Computed values

L10 AuCu in No. 123, vanadium substituting for copper, substituted fraction x = 1/16 by GGA-PBEsol → density of states within about 0.4 eV of the Fermi level 0.389 states/eV per atom, spin polarisation near the Fermi level 15.41 %, net spin moment of the cell 2.139 μB, largest spin moment on one atom 1.869 μB
In2Ga4N5As in P3, neutral In vacancy (4-fold site), 36-atom cell, from the pure elements by r²SCAN → formation energy 6.19 eV
rhombohedral NiRu$_{5}$ in No. 155 by HSE → density of states within about 0.4 eV of the Fermi level 0.710 states/eV per atom
orthorhombic CaLiSi$_{2}$ in No. 62, magnesium substituting for lithium, 25% Mg-doped by r²SCAN → density of states within about 0.4 eV of the Fermi level 0.234 states/eV per atom
orthorhombic Ca$_{2}$N$_{3}$P in No. 64, (001)-oriented surface, film 5.6 angstroms in thickness by AM05 → ionization energy 3.71 eV
chalcopyrite As$_{2}$SnZn in No. 122, titanium substituting for tin, substituted fraction x = 1/8 by HSE → theoretical widest gap near the Fermi level 1.075 eV, theoretical gap between filled and empty levels 1.075 eV; vs experiment: undoped As2SnZn (I-42d): band gap = 0.7 eV (polycrystal, thermal gap from Arrhenius slope of high-temperature conductivity)
tetragonal Co$_{4}$Zn in No. 87, (100)-oriented surface, film 8.3 angstroms in thickness by r²SCAN → magnetic moment 1.45 μB per atom
cubic HNa$_{3}$Te in No. 221 by MACE-MPA-0 (machine-learned potential) → shear modulus (Hill average) 20.55 GPa, Young's modulus (Hill average) 49.38 GPa, elastic constant C11 53.88 GPa, elastic constant C12 14.39 GPa, elastic constant C44 21.11 GPa, Poisson's ratio (Hill average) 0.201
ReCl2Br2 in Immm, neutral Cl-on-Br antisite (site 1 of 2), 30-atom cell, from the pure elements by LDA (remark: doubtful: it includes the strain energy of another functional's geometry) → formation energy -0.17 eV
VTeI in P21/m by rev-vdW-DF2 → lowest optical phonon at the zone centre (negative if imaginary) 82.81 cm⁻¹
serrabrancaite (H$_{2}$MnO$_{5}$P) by r²SCAN (remark: not the ground state) → largest spin moment on one atom 3.454 μB
LaCr6S8 in R-3, neutral Cr vacancy, 30-atom cell by GGA-PBEsol (remark: doubtful) → density of states within about 0.4 eV of the Fermi level 0.556 states/eV per atom, spin polarisation near the Fermi level -0.62 %, net spin moment of the cell 0.431 μB, largest spin moment on one atom 1.472 μB
hexagonal close-packed Ni by PBEsol+SOC → magnetic moment 0.63 μB per atom; vs experiment: Ni (fcc, Fm-3m): saturation moment per atom = 0.604 μB (0 K)
tetragonal Ni$_{5}$PdSe$_{8}$ in No. 119, neutral palladium on the selenium site (next to 4 Ni), 28-atom supercell, referenced to the pure elements by GGA-PBEsol → formation energy 1.75 eV
beta-Ge$_{3}$N$_{4}$, scandium substituting for germanium, substituted fraction x = 1/12 by HSE (remark: doubtful: it includes the strain energy of another functional's geometry) → substitution energy -0.65 eV
NbW3Rh4Ni8 in I4/mmm by LDA → density of states within about 0.4 eV of the Fermi level 0.994 states/eV per atom
trigonal Al$_{2}$CoF$_{9}$ in No. 164, neutral missing aluminum atom, supercell of 36 atoms by r²SCAN → density of states within about 0.4 eV of the Fermi level 0.276 states/eV per atom, spin polarisation near the Fermi level -88.86 %, net spin moment of the cell 15 μB, largest spin moment on one atom 3.342 μB
CuInTe2 in I-42d by r²SCAN → lattice constant a 6.228 Å, lattice constant c 12.48 Å; vs experiment: a = 6.179, c = 12.365 Å (chalcopyrite, 298 K)
TlAlPo2 in I4/mcm, (101) surface, 10.7 Å film by r²SCAN → ionization energy 4.98 eV
MnPtSeS3 in Pm by SCAN+rVV10 (remark: not the ground state) → volume 19.4 Å³ per atom
O$_{3}$Te, chlorine substituting for oxygen in a sheet, substituted fraction x = 1/24 by r²SCAN (remark: doubtful) → substitution energy 2.00 eV
tetragonal CaCu$_{2}$P$_{2}$ in No. 129 by r²SCAN → volume 15.7 Å³ per atom
orthorhombic Al$_{3}$Ta$_{2}$Zn$_{3}$ in No. 47, neutral aluminum on the tantalum site, supercell of 32 atoms by BEEF-vdW → density of states within about 0.4 eV of the Fermi level 0.319 states/eV per atom
Sr4MoVO8 in Cmmm by r²SCAN → density of states within about 0.4 eV of the Fermi level 0.226 states/eV per atom, spin polarisation near the Fermi level 83.81 %, largest spin moment on one atom 1.250 μB
Mg2TiIr5B2 in P4/mbm, Pt substituting for Ir (4-fold site), 1 in 20 by GGA-PBEsol (remark: doubtful) → substitution energy 0.07 eV
Cu2HfSSe2 in P-1, neutral Cu-on-Hf antisite, 24-atom cell, from the pure elements by HSE (remark: doubtful: it includes the strain energy of another functional's geometry) → formation energy 5.96 eV
monoclinic Al$_{7}$InN$_{8}$ in No. 8, neutral missing aluminum atom (site 3 of 5), 32-atom supercell, referenced to the pure elements by GGA-PBEsol (remark: doubtful) → formation energy 9.12 eV
AgAlSe2 in R-3m, (11-20) surface, 3.7 Å film by TM → ionization energy 5.91 eV
trigonal Br$_{2}$V in No. 164 by HISS (remark: not the ground state) → theoretical widest gap near the Fermi level 4.891 eV, theoretical gap between filled and empty levels 4.891 eV, largest spin moment on one atom 2.749 μB
TaW4MoN6 in P3m1, neutral Ta vacancy, 48-atom cell by r²SCAN → mean outward shift of the defect site's first shell of neighbours -0.216 Å, largest shift of a host atom 1.721 Å
Ca2Au2Al in C2/c by PET-OMat-S (machine-learned potential) (remark: without LO-TO splitting) → highest zone-center phonon 283 cm⁻¹
trigonal Al$_{2}$Y$_{3}$Zn in No. 164 by GGA-PBEsol → formation energy -0.42 eV per atom